Formula, Space group, System, Theory, "Theoretical direct gap Eg,dir [eV]", measured
vacancy-ordered double perovskite Cs2TeCl6, -, "(1 1 1) slab, 18.7 Å film", DFT-HSE06, 3.702, -
CdZnSSe, Pmc2_1, -, HSE06@PBE, 1.927, "Cd0.5Zn0.5S0.5Se0.5 (wurtzite, P63mc): band gap = 2.45 eV (film, 300 K, optical transmission)"
Te2GeO6, P2_1/c, -, DFT-HSE06, 5.333, -
HfTiS4, P2/m, -, DFT-HSE06, 1.031, -
Ge2AsP, Cm, -, PBE0@PBE, 1.239, -
monoclinic InGaO3, C2/m, "(1 0 0) slab, 19.1 Å film", PBE0@PBE, 4.106, "bulk InGaO3 (β-Ga2O3 type, C2/m): band gap = 3.3 eV (approximate)"
BiSb, R3m, "(11-20) slab, 9.0 Å film", HSE06@PBE, 0.581, -
As2O3, Fdd2, "2D sheet, 2 layers", PBE+D2, 3.735, "bulk As2O3 (monoclinic, P21/c): band gap = 4.0 eV"
antifluorite Rb2Se, -, "(1 1 1) slab, 13.8 Å film", HSE06@PBE, 2.765, -
w-AlN, -, "(10-10) slab, 5.4 Å film", DFT-PBE, 2.704, "bulk AlN (wurtzite, P63mc): band gap = 6.2 eV (300 K, direct)"
W4SSe7, Cm, "2D sheet, 2 layers", rev-vdW-DF2, 1.362, -
Bi2Te3, R-3m, -, MS2, 0.282, smallest direct gap = 0.18 eV